Simulation summary

compound; space group; case; observed; theory; remark; result
fourfold vacancy in HfO2 at Δμ(O) = −1 eV; -; -; -; VASP (PBEsol, Makov-Payne); -; "relaxation energy for the first trapped electron 1.11 eV; U parameter of the defect centre 0.350 eV; E_bind 0.000 eV"
cubic BaLaMnH₆; F-43m; -; -; DFT-HSE06; -; calculated minimum direct band gap 2.06 eV
monoclinic In₂O₂(CO₃); Cm; -; -; DFT-HSE06; -; calculated minimum direct band gap 3.58 eV
indium-doped silicon grown at 1200 °C with a dopant concentration of 10^19.45 cm⁻³; -; -; -; VASP (PBEsol with hybrid band edges); in holes, at the solubility limit; log₁₀ of the upper limit on doping in cm⁻³ 17.37
trigonal EuAlSiH; P3m1; -; -; DFT-r2SCAN; -; "elongation of the equilibrium crystal shape 1; equilibrium morphology flatness 1.18; area-averaged γ of the equilibrium crystal shape (ECS) 1.08 J m-2; formation energy of a 5-nanometer particle -0.417 eV atom⁻¹; degree of sphericity of the equilibrium crystal habit 0.95; A({0001})/A_total from the Wulff construction 14 %"
Cu₂O doped to 10^17 cm⁻³ with lithium and grown at 688 °C with the anion chemical potential a fraction 1 of the way from the anion-poor to the anion-rich limit; -; -; -; VASP (PBEsol with hybrid band edges); -; "acceptor ionisation energy 0.145 eV; chemical potential excess over saturation -0.667 eV"
CsAlSe2; C2/c; -; -; DFT-r2SCAN; -; ΔE_f -1.4 eV atom⁻¹
C14 YMg2; P63/mmc; -; formation enthalpy -36.01 kJ/mol (calorimetry); DFT-r2SCAN; -; ΔE_f -0.1 eV atom⁻¹
L10 FePd; P4/mmm; interstitial H; -; DFT-r2SCAN; -; "H–host binding energy for a single guest atom -0.22 eV; volume change on inserting one H atom 2.3 Å^3; change in the cell's net magnetic moment due to a single hydrogen interstitial -0.31 Bohr magnetons; net magnetic moment reduction caused by one added H atom 0.31 Bohr magnetons"
700 °C-grown Ge_(1−x)Si_x:Ga (x = 50%, Ga concentration 10^20 cm⁻³); -; -; -; our DFT code (r2SCAN); -; "log10 of the hole concentration in cm⁻³ 20.00; common logarithm of the solubility per cubic centimeter 20.49; chemical potential excess over saturation -0.234 eV"
K2Sn2S5; C2/c; (110) surface; -; r2SCAN+rVV10; -; "IE (semilocal DFT) 5.20 eV; χ (semilocal DFT) 3.25 eV"
PbFCl-type samarium oxide chloride; -; -; volume 17.76 Å³/atom (diffraction); DFT-r2SCAN; -; atomic volume 18 A^3/atom
cubic ZrCu₂Zn; Fm-3m; (311) slab; -; DFT-r2SCAN; -; electron work function 4.1 eV
antiperovskite Sc₃InN; Pm-3m; -; -; DFT-r2SCAN; -; ΔE_f -1.3 eV atom⁻¹
beta-trimagnesium diarsenide; -; -; Mg3As2 (phase not stated): formation enthalpy -88.8 kcal/mol (298 K); DFT-r2SCAN; -; ΔE_f -0.8 eV atom⁻¹
15 µm of 4H-GaN, doped to 2e15 cm⁻³; -; -; -; VASP (mBJ); -; "breakdown voltage 3370 V; E(α_n = 10⁴ cm⁻¹) 4.24 MV/cm"
GdRu3Si2; P6/mmm; -; -; two-component LDA; -; positron lifetime in the defect-free lattice 137 ps
L12 Fe₃Ga; -; -; -; DFT-r2SCAN; -; ΔE_f -0.1 eV atom⁻¹
orthorhombic KSrBi₂O₆; Pmc2₁; neutral oxygen vacancy (V_O); -; DFT-r2SCAN; -; change in total cell magnetization due to one vacancy 0.00 Bohr magnetons
tetragonal Ca₂Gd₃Pt₂Sb; I-42m; -; -; DFT-r2SCAN; -; ΔE_f -1.0 eV atom⁻¹
tetragonal Eu₂TeF₂; I4/mmm; -; -; BEEF-vdW, with faces that a learned potential relaxed and DFT didn't; -; nanoparticle formation energy ΔE_f at a size of 5 nm, using slab models relaxed only with a machine-learned interatomic potential -2.901 eV atom⁻¹
β-aluminum trihydride; -; -; AlH3 (R-3c): optical gap 3.72 eV (powder, UV-vis diffuse reflectance absorption edge); DFT-HSE06; -; calculated minimum direct band gap 4.56 eV
cubic Co(CN)₃; Fm-3m; -; -; DFT-HSE06; -; calculated VBM–CBM gap 5.3 eV
tetragonal In(HCO₂)₂(OH); I-42d; -; -; DD-r2SCANH with spin-orbit coupling; -; offset of the lowest direct gap above the band gap computed with DD-r²SCANH 0.06 eV
monoclinic CaDy₂ThS₆; P2₁/m; -; -; DFT-r2SCAN; -; ΔE_f -2.4 eV atom⁻¹
Be-doped (10^19.9 cm⁻³) GaAs alloyed with 36% AlAs and grown at 900 °C with an anion share of 0.7; -; -; -; VASP (PBEsol with hybrid band edges); in holes, at the solubility limit; log₁₀ of the upper limit on doping in cm⁻³ 19.60
trigonal ScZr₂W₆; P-3m1; (0001) slab, another cut; -; DFT-r2SCAN; -; specific surface energy 2.7 J m-2
tetragonal BaCuTeF; P4/nmm; -; -; DFT-r2SCAN; -; "area-averaged γ of the equilibrium crystal shape (ECS) 0.39 J m-2; proportion of the equilibrium particle surface occupied by the dominant facet type 59 %; equilibrium morphology flatness 1.09; elongation of the equilibrium crystal shape 1; degree of sphericity of the equilibrium crystal habit 0.92; formation energy of a 5-nanometer particle -2.067 eV atom⁻¹"
MgHgGeS4; I-4; -; -; r2SCAN+rVV10; -; "crystallographic density D_x 4.41 g/cm³; energy relative to the most stable decomposition products 49 meV atom⁻¹"
rhombohedral magnesium gallium oxide; R3m; -; -; DFT-r2SCAN; -; atomic volume 10 A^3/atom
Si: silicon with 3 C, 1 O and 1 H added, in charge state −1, structure 78bf70; -; -; -; our DFT code (PBEsol); -; ΔE vs. initial structure -2.76 eV
Si:Al (N_Al = 1×10¹⁵ cm⁻³, strain = +0.35%); -; -; -; VASP (PBEsol); the next with an even envelope; spacing to the next energy level 23.6 meV